rVV10 run on RuBr3 (ruthenium(III) bromide) (C2/m, No. 12) finished: cell volume per atom = 26.4 Å3/atom; vs lab value: RuBr3 (P63/mcm): volume 26.69 Å³/atom (293 K, diffraction)
r2SCAN+SOC run on Nb2TiC3 (Immm, No. 71) finished: cell volume per atom = 10.9 Å3/atom
DFT-PBEsol run on PdAlTe4 (C2/m, No. 12), ε_biax = -1.6% in the (001) plane finished: cell volume per atom = 24.7 Å3/atom
SevenNet-l3i5 (machine-learned potential) run on TiTaW2 (Pmmm, No. 47) finished: cell volume per atom = 16.7 Å3/atom
DFT-HSE06 run on Pt4SiGe3 (Pmm2) finished: cell volume per atom = 20.0 Å3/atom
DFT-HSE06 run on ScHf3N2S2 (P3m1, No. 156) finished: cell volume per atom = 14.2 Å3/atom
MACE-MPA-0 (machine-learned potential) run on TiCu4Al (Cmmm) finished: cell volume per atom = 13.0 Å3/atom
DFT-PBEsol run on Ti2VC3 (Immm, No. 71) finished: cell volume per atom = 9.5 Å3/atom
DFT-PBEsol run on CaCo2SiP (I4mm) finished: cell volume per atom = 13.9 Å3/atom
DFT-r2SCAN run on LuInSe2 (R3m, No. 160) finished: cell volume per atom = 27.6 Å3/atom
PET-OMat-S (machine-learned potential) run on Ni2CuAl (I-4m2, No. 119) finished: cell volume per atom = 11.6 Å3/atom
vdW-DF2 run on YAgSe2 (P212121) finished: cell volume per atom = 27.5 Å3/atom
HSE06+D3 run on Li2TeIBr5 (Cm) finished: cell volume per atom = 29.9 Å3/atom
r2SCAN+SOC run on NbWAl (Imma) finished: cell volume per atom = 16.5 Å3/atom
DFT-PBEsol run on Na2MgZrTe4 (P2/m) finished: cell volume per atom = 28.2 Å3/atom
HISS run on Ti3Ga (Pm-3m) finished: cell volume per atom = 16.0 Å3/atom; vs lab value: Ti3Ga (P63/mmc): volume 16.54 Å³/atom (diffraction)
DFT-PBEsol run on Ra2LaBiO6 (R-3) finished: cell volume per atom = 17.3 Å3/atom
DFT-PBEsol run on V2Al (Cmcm, No. 63) finished: cell volume per atom = 13.6 Å3/atom
DFT-HSE06 run on TiMoGe2Si2 (Amm2, No. 38) finished: cell volume per atom = 14.4 Å3/atom
PET-OMat-S (machine-learned potential) run on Cd4Hg3S6Se (R3m, No. 160), pressure: 1 GPa finished: cell volume per atom = 26.5 Å3/atom
MACE-MPA-0+D3(BJ) (machine-learned potential) run on K2BaMo2O8 (R-3m), +1% uniaxial strain along [1-100] finished: cell volume per atom = 17.9 Å3/atom
PET-OMAD-S (machine-learned potential) run on Mg2Zn3Te5 (Imm2, No. 44) finished: cell volume per atom = 30.0 Å3/atom
r2SCANh run on NaIrTe2 (P-3m1, No. 164) finished: cell volume per atom = 25.0 Å3/atom
OFR2 run on Ta3Au (P4/mmm, No. 123) finished: cell volume per atom = 17.5 Å3/atom; vs lab value: Ta3Au (Pm-3n): volume 17.78 Å³/atom (diffraction)